formula; space group; system; functional; remark; result; experimental value
AlGaIn3N5; R3m, No. 160; -3% biaxial strain in the (10-10) plane; HSE06; -; theoretical E_g 1.35 eV; -
Zn2FeMn; Fm-3m, No. 225; -; HSE06; -; "mean density of states in a window of roughly ±0.2 eV centred on E_F 0.328 states/eV per atom; spin polarization P close to the Fermi level -29.49 %; largest on-site spin moment 4.087 μ_B"; -
Cd4Mg2S3Se3; P3m1, No. 156; +2% biaxial strain in the (0001) plane; HSE06; -; theoretical E_g 2.08 eV; -
ordered Mo0.75W0.25O2; Pm-3m, No. 221; -; optB88-vdW; doubtful: a missing or small moment may come from starting with too little spin, or none; V/N 10.1 Å^3/atom; -
Zn3Mg2Se4Te; Imm2, No. 44; -; HSE06; -; theoretical lowest direct bandgap 2.321 eV; -
Sc4NO3; Pm-3m; -; HSE06; -; lowest optical phonon frequency at Γ (imaginary shown as negative) 225.7 cm⁻¹; -
IrPd5Mo2; Amm2, No. 38; -; r2SCAN; -; lowest optical phonon frequency at Γ (imaginary shown as negative) 69.42 cm⁻¹; -
AlRuMg2; P63/mmc, No. 194; -; HSE12s; -; theoretical E_g 0.00 eV; -
K4FrBr5; Immm, No. 71; -; PET-MAD-S 1.6 (machine-learned potential); -; lowest optical phonon frequency at Γ (imaginary shown as negative) 23.80 cm⁻¹; -
Li2KAs; Pmmn, No. 59; -; r2SCAN; -; V/N 23.3 Å^3/atom; -
Cd4HgSeTe4; I-4; -1.2% uniaxial strain along [110]; HSE06; -; V/N 33.9 Å^3/atom; -
platinum ditelluride; P-3m1, No. 164; +0.75% shear strain between [1-100] and [11-20]; LDA (VWN); -; theoretical E_g 0.00 eV; PtTe2 (1T monolayer, P-3m1): band gap = 0.51 eV (monolayer, film, scanning tunneling spectroscopy)
Fe3Ge; Fm-3m; +2% biaxial strain in the (110) plane; PBEsol+DMFT; -; "maximum PM-phase persistent d-shell moment 2.418 μ_B; highest instantaneous on-site magnetic moment of the d electrons 2.657 μ_B"; -
Pt6CdAg3; Pm; +2.25% biaxial strain in the (010) plane, other dimensions held; r2SCAN; -; theoretical E_g 0.00 eV; -
AlCuBeSe3; Cm, No. 8; -; PBEsol; -; Θ_D (elastic) 333.2 K; -
OsRuP4; P2/m; -; HSE06; -; theoretical lowest direct bandgap 1.848 eV; -